Measurements on unstrained PtGa2 (Fm-3m) find a volume of 17.21 Å³/atom (diffraction). Within r²SCAN, CaF2-type PtGa2 ((001)-plane biaxial strain: -0.8%) is found to have a volume of 17.4 A^3/atom.
CuZnCr4O8 [I-4m2] ((100)-plane biaxial strain: +1.2%) was studied in GGA-PBEsol, where its volume equals 10.1 A^3/atom.
TlAlCl4 [I4/mcm] was studied in r²SCAN, where its volume equals 25.9 A^3/atom.
In experiments on Pd (Fm-3m), the volume is 14.75 Å³/atom (diffraction). Pd [Fm-3m] was studied in GGA-PBE, where its volume equals 15.4 A^3/atom.
Measurements on NbRu (P4/mmm) at ambient pressure find a volume of 15.88 Å³/atom (diffraction). β′-NbRu (under 10 GPa) was studied in GGA-PBEsol, where its volume equals 14.9 A^3/atom.
Within GGA-PBE, ordered AlP0.5As0.5 [R3m] ((0001)-plane biaxial strain: +0.75%) is found to have a volume of 22.4 A^3/atom.
BiSbBr [Cm] was studied in PBE+D3(BJ), where its volume equals 32.0 A^3/atom.
Within r²SCAN, Ca4HfN4 [P-1] is found to have a volume of 16.9 A^3/atom.
Pb2ZrTiO6 [Pmm2] ((001)-plane biaxial strain: -0.75%) was studied in GGA-PBEsol, where its volume equals 13.6 A^3/atom.
W2Se3Te [P3m1] (-2% uniaxial strain along [11-20]) was studied in optB88-vdW, where its volume equals 22.5 A^3/atom.
ScSi2TaO8 [I-4m2] was studied in MACE-MPA-0+D3(BJ) (machine-learned potential), where its volume equals 10.6 A^3/atom.
Within PET-OMAD-S (machine-learned potential), MgHgSeTe [Pmm2] is found to have a volume of 30.6 A^3/atom.
When unstrained InGaO3 (P63/mmc) is measured, the volume is 11.42 Å³/atom (diffraction). Within GGA-PBEsol, monoclinic InGaO3 [C2/m] ((001)-plane biaxial strain: +0.8%) is found to have a volume of 12.5 A^3/atom.
CuMnSb [I-4m2] (+2% [001] uniaxial strain) was studied in GGA-PBEsol, where its volume equals 17.9 A^3/atom.
Within GGA-PBE, Mn4AsP3 [P-6m2] is found to have a volume of 13.7 A^3/atom.
Ga5AlN2P4 [Cm] was studied in GGA-PBEsol, where its volume equals 16.9 A^3/atom.
Within LDA, HfSnTiN3 [P3m1] is found to have a volume of 12.7 A^3/atom.
Ga2NP [P-3m1] (at 4.5 GPa) was studied in rVV10, where its volume equals 16.5 A^3/atom.
ordered Si0.5Ge0.5 [P6_3mc] ((0001)-plane biaxial strain: -3%) was studied in Tersoff (force field), where its volume equals 20.3 A^3/atom.
In the lab, unstrained SrRuO3 (Pnma) shows a volume of 12.08 Å³/atom (diffraction). Within GGA-PBE, tetragonal perovskite SrRuO3 [I4/mcm] ((001)-plane biaxial strain: +1%) is found to have a volume of 12.5 A^3/atom.
LaSc5GaN7 [Cm] was studied in PET-OMat-S+D3(BJ) (machine-learned potential), where its volume equals 12.1 A^3/atom.
CuAsSe2 [R3m] was studied in GGA-PBEsol, where its volume equals 23.1 A^3/atom.
Within r²SCAN, In2Ga2AlAs5 [Cm] (+1.5% uniaxial strain along [001]) is found to have a volume of 25.1 A^3/atom.
Measurements on GeTe (Fm-3m) find a volume of 27.27 Å³/atom (diffraction). Within GGA-PBE, cubic GeTe [Fm-3m] is found to have a volume of 27.0 A^3/atom.